Calculations on D022 TaPd3 in I4/mmm with DFT (r2SCAN) yield a near-Fermi-level density of states (DOS, window half-width ≈ 0.4 eV) of 0.367 states/eV per atom.

With DFT (r2SCAN), we obtain for hexagonal GaTi$_{4}$C$_{2}$As in P-6m2 a near-Fermi-level density of states (DOS, window half-width ≈ 0.2 eV) of 0.535 states/eV per atom.

Calculations on monoclinic BiSb$_{3}$SeTe$_{5}$ in Cm with HSE06@PBE yield a calculated band-gap energy of 0.43 eV.

Calculations on triclinic Co$_{4}$FeCr in P-1 with DFT-PBEsol (remark: doubtful) yield a near-Fermi-level density of states (DOS, window half-width ≈ 0.4 eV) of 1.301 states/eV per atom, a spin polarization near the Fermi level of 3.34 %, a highest spin moment of any atom of 1.165 Bohr magnetons and a CrCo$_{2}$–FeCo$_{2}$ mixing energy (Cmcm endmembers as reference) of -19.21 meV per atom.

Calculations on a neutral vacant O site (next to 2 Fe) in cubic Fe$_{3}$Sr$_{4}$LiO$_{12}$ in Im-3m (40-atom host supercell) with DFT-PBEsol yield a near-Fermi-level density of states (DOS, window half-width ≈ 0.4 eV) of 0.264 states/eV per atom, a spin polarization near the Fermi level of 36.04 % and a highest spin moment of any atom of 2.472 Bohr magnetons.

With HSE12, we obtain for a (11-20) slab of rhombohedral ordered Mg$_{0.5}$Cd$_{0.5}$Te in R3m (6.9 Å thick film) a calculated band-gap energy of 2.96 eV.

Calculations on Au substituting for In in orthorhombic InZn$_{2}$Mg$_{5}$ in Fmmm (1 in every 4 substituted) with DFT (r2SCAN) yield a substitutional energy of -1.26 eV.

Calculations on the (100) surface of Mg2Pd2In3 in C2/m (13.7 Å film) with DFT-PBEsol (remark: doubtful) yield a near-Fermi-level density of states (DOS, window half-width ≈ 0.2 eV) of 0.467 states/eV per atom.

With rev-vdW-DF2, we obtain for Br substituting for Se (site 1 of 6) in monoclinic WTaSSe$_{3}$ in Cm (1 in every 12 substituted) (remark: doubtful: it includes the strain energy of another functional's geometry) a substitutional energy of -0.67 eV.

Calculations on monoclinic Cu$_{2}$USr$_{2}$S$_{5}$ in C2/m with DFT (r2SCAN) yield a net magnetization of 0.20 μ_B/atom.

With optB88-vdW, we obtain for CrCoTe2Br2 in P-1 (remark: doubtful: it includes the strain energy of another functional's geometry) an E$_{f}$ of -0.46 eV per atom.

With r2SCAN+D3(BJ), we obtain for trigonal ordered ZrPtSe$_{3.5}$Te$_{0.5}$ in P3m1 an a of 3.790 Å and a c-axis lattice parameter of 23.08 Å.

With DFT-PBEsol, we obtain for Co substituting for Ni in tetragonal NiCu$_{2}$AsS$_{4}$ in I-42m (1 in every 4 substituted) an a of 5.213 Å, a c-axis lattice parameter of 10.28 Å, an average distance from the dopant site to its 4 nearest neighbors of 2.125 Å and an atomic volume change ΔΩ/Ω$_{0}$ of 0.204 %.

Calculations on TlHfS2Cl in P21/m with MACE-MPA-0 (machine-learned potential) yield a bulk modulus B$_{0}$ of 27 GPa.

With DFT-PBEsol, we obtain for Ge substituting for Sn in hexagonal SnCu$_{3}$ in P6$_{3}$/mmc (1 in every 6 substituted) a near-Fermi-level density of states (DOS, window half-width ≈ 0.4 eV) of 0.277 states/eV per atom.

Experiment gives SnPt3 (Pm-3m) a formation enthalpy of -200.8 kJ/mol (298 K, direct calorimetry). Calculations on L12 SnPt$_{3}$ in Pm-3m with DFT (LDA) (remark: doubtful: it includes the strain energy of another functional's geometry) yield an E$_{f}$ of -0.41 eV per atom.

With vdW-DF-cx, we obtain for TaNb3W4 in Pmmm a near-Fermi-level density of states (DOS, window half-width ≈ 0.4 eV) of 0.721 states/eV per atom.

Calculations on a 2D slab of monoclinic ordered SnS$_{1.5}$Se$_{0.5}$ in Cm (layer count 1) with PBEsol+D3 yield a directionally averaged hole effective mass (harmonic mean) of 0.445 m0.

With DFT (r2SCAN), we obtain for a (100) slab of tetragonal Ni$_{2}$RhFe in I4/mmm (7.1 Å thick film) a surface energy σ of 2.50 J/m^2.

With DFT (r2SCAN), we obtain for tetragonal Ir$_{3}$MgSr$_{2}$Sb$_{4}$ in P-4m2 a near-Fermi-level density of states (DOS, window half-width ≈ 0.4 eV) of 0.480 states/eV per atom.

Calculations on a (100) slab of triclinic TiCsSeS$_{2}$ in P-1 (5.4 Å thick film) with GAM yield an EA of 3.58 eV.

With mBEEF, we obtain for a neutral B interstitial defect in hexagonal VTa$_{2}$N$_{3}$ in P-6m2 (24-atom host supercell) a near-Fermi-level density of states (DOS, window half-width ≈ 0.4 eV) of 0.317 states/eV per atom.

Calculations on In substituting for Zn in tetragonal ZnAg$_{3}$La$_{4}$ in P4/mmm (1 in every 4 substituted) with DFT-PBEsol yield a near-Fermi-level density of states (DOS, window half-width ≈ 0.4 eV) of 1.012 states/eV per atom.

With rVV10, we obtain for TaSe2 in R-3m an E$_{f}$ of -0.71 eV per atom.

Calculations on a (110) slab of cubic HgYb in Pm-3m (15.6 Å thick film) with optB86b-vdW yield a vacuum work function of 3.50 eV.

Calculations on monoclinic W$_{5}$NbTaAl in Pm with AM05 yield a near-Fermi-level density of states (DOS, window half-width ≈ 0.4 eV) of 0.647 states/eV per atom.

With SCAN, we obtain for neutral Si on the vanadium site in monoclinic VMgSiO$_{5}$ in Cc (32-atom host supercell) a net spin magnetization integrated over the cell of 3 Bohr magnetons and a highest spin moment of any atom of 1.011 Bohr magnetons.

With DFT-PBEsol, we obtain for a (100) slab of tetragonal Ir$_{4}$Fe$_{5}$ in I4/mmm (7.8 Å thick film) a vacuum work function of 4.71 eV.

Calculations on the (101) surface of Ti4Fe5Ga in P4/mmm (11.4 Å film) with DFT-PBEsol yield a vacuum work function of 3.78 eV.

Calculations on a neutral Hf vacancy (site 5 of 5) in HfSSe in P3m1 (45-atom cell, from the pure elements) with optB88-vdW (remark: doubtful: it includes the strain energy of another functional's geometry) yield a ΔE$_{f}$ of 7.53 eV.

Calculations on orthorhombic Nb$_{2}$AgCuCs$_{4}$S$_{8}$ in F222 with hybrid DFT (HSE06) yield a calculated band-gap energy of 3.06 eV.

Calculations on a (100) thin film of SnRu$_{2}$Mg$_{2}$ (ca. 10 Å thick, in the ordered crystal's own setting, outermost Mg sites occupied by Zn) with DFT (r2SCAN) (remark: doubtful: the cells may be in different spin or electronic states, so their differences needn't come from the stated change) yield a net magnetization of 0.26 μ_B/atom.